First-principles data

[DFT (PBEsol)] Cu₂MgSiSeTe₃ in No. 8 (remark: without LO-TO splitting): highest Γ-point phonon frequency = 366 cm^-1
[r²SCAN+D3(BJ)] MoTiS₃Se in No. 156, +2.25% uniaxial strain along [11-20]: calculated bandgap = 0.00 eV
[MACE-MPA-0+D3(BJ) (machine-learned potential)] Sn₂MgCaO₆ in No. 44: G_H = 75.35 GPa, Young's modulus (Voigt–Reuss–Hill average) = 196.2 GPa, highest Γ-point phonon frequency of the simulation cell = 718.7 cm^-1, Hill-averaged Poisson ratio = 0.302, longitudinal sound speed in the polycrystalline material = 6.971 km s⁻¹, transverse elastic wave velocity in the polycrystal = 3.715 km s⁻¹
[mBEEF] ZnRh₅ in No. 123, +2.4% biaxial strain in the (001) plane: DOS within ~0.2 eV of E_F = 1.219 states/eV per atom, energy difference ΔE with respect to the unstrained lattice = 16.85 meV atom⁻¹, average of the two in-plane principal stresses (tension taken as positive) = 8.285 GPa
[rigid-ion Morse (force field)] ordered Mg₀.₈Zn₀.₂O in No. 71, -2% biaxial strain in the (010) plane: energy difference ΔE with respect to the unstrained lattice = 8.540 meV atom⁻¹, average of the two in-plane principal stresses (tension taken as positive) = -7.636 GPa
[r2SCAN meta-GGA] Al₃BP₃Sb in No. 38: a-axis length = 3.831 Å, cell parameter along the b axis = 7.653 Å, c lattice constant = 10.95 Å, mass density = 3.169 g/cc, mean nearest-neighbor separation = 2.220 Å
[r2SCAN meta-GGA] GaLiRbCsH₆ in No. 156: lowest optical phonon frequency at Γ (imaginary shown as negative) = 56.50 cm^-1, average high-frequency dielectric constant = 3.356, directionally averaged long-wavelength refractive index = 1.832
[r²SCAN+SOC] Hf3CN2 in Immm: DOS within ~0.2 eV of E_F = 0.248 states/eV per atom
[HSE06 hybrid DFT] ScTa3Zr2 in P-62m: calculated bandgap = 0.00 eV
[EAM (force field)] Zr₂Mg₃ in No. 166, +1% biaxial strain in the (0001) plane (remark: without LO-TO splitting): highest Γ-point phonon frequency = 271 cm^-1
[r²SCAN+D3(BJ)-ATM] AuAgY₂Ca₂Te₆ in No. 38: calculated bandgap = 0.97 eV
[SCAN] Ag₃Pt in No. 221, at 4 GPa: V/N = 16.0 Å³ per atom
[DFT (PBEsol)] NbAlO₄ in No. 216: lowest optical phonon frequency at Γ (imaginary shown as negative) = 45.42 cm^-1, average high-frequency dielectric constant = 2.314, directionally averaged long-wavelength refractive index = 1.521, optical birefringence (extraordinary minus ordinary) = 0.000
[HSE06 hybrid DFT] ScRhNi2 in P4/mmm (remark: doubtful: it relaxed to a cell whose proportions differ from the given one's by over 8%): calculated bandgap = 0.00 eV
[MS2] hexagonal close-packed Al, +0.8% uniaxial strain along [0001]: V/N = 16.5 Å³ per atom [lab value: unstrained Al (Fm-3m): volume = 16.60 Å³/atom (diffraction)]
[vdW-DF3-opt2] Ta₂BiInO₈ in No. 2, +0.8% biaxial strain in the (001) plane: calculated bandgap = 3.10 eV